Computed values

crystal & space group & case & theory & remark & result & lab value \\
\hline
Ag$_2$BiAsO$_6$ & C2 & uniaxially strained by +2.4% along [100] & optPBE-vdW & without LO-TO splitting & ω$_{max}$(Γ) 577 1/cm & - \\
NbCoSi & F-43m & - & r2SCAN & without LO-TO splitting & ω$_{max}$(Γ) 335 1/cm & - \\
CoNiCuAl$_3$ & P3m1 & biaxially strained by -1.6% in the (11-20) plane & r2SCAN & - & N(E) within ~0.2 eV of E$_F$ 0.394 states/eV per atom; isotropically averaged Drude plasma energy 5.025 eV; direction-averaged ρλ 12.02 10⁻¹⁶ Ω m²; E$_{strained}$ − E$_{unstrained}$ 7.020 meV per atom; avg. in-plane stress (+ = tension) -6.040 GPa & - \\
Ca2PdCuN2 & Pmmm & - & r2SCAN & - & heat of formation -0.6 eV/atom & - \\
ScGeSbS$_4$ & R3m & - & rVV10 & - & elastic stiffness coefficient c$_{13}$ 21.88 GPa; elastic stiffness coefficient c$_{33}$ 43.77 GPa; elastic stiffness coefficient c$_{44}$ 22.11 GPa; ν$_{VRH}$ 0.253 & - \\
Ca$_4$Mg$_2$SSe$_5$ & C2/m & - & HLE17 & doubtful & average electron effective mass 0.55 m₀ & - \\
SrRhP & P-6m2 & - & HSE06 & - & computed E$_g$ 0.0 eV & - \\
ZnHfBi & P4/nmm & - & r2SCAN+SOC & - & heat of formation -0.2 eV/atom & - \\
Rb2NbSeBr5 & I4mm & - & r2SCAN & doubtful & directionally averaged hole effective mass (harmonic mean) 1.296 m₀ & - \\
Li2HgGeS2Te2 & Fmm2 & - & HSE06 & - & lowest optical-branch frequency at the BZ center (negative for an imaginary mode) 14.33 1/cm & - \\
KSnF$_3$ & P2$_1$/m & - & r2SCAN & - & mean atomic volume 20 A^3/atom & KSnF3 (P-1): volume 19.00 Å³/atom (293 K, diffraction) \\
ZrPt$_2$S$_5$Se & P3m1 & - & LDA & doubtful: the gap is so narrow that the bands may be inverted & directionally averaged hole effective mass (harmonic mean) 0.370 m₀ & - \\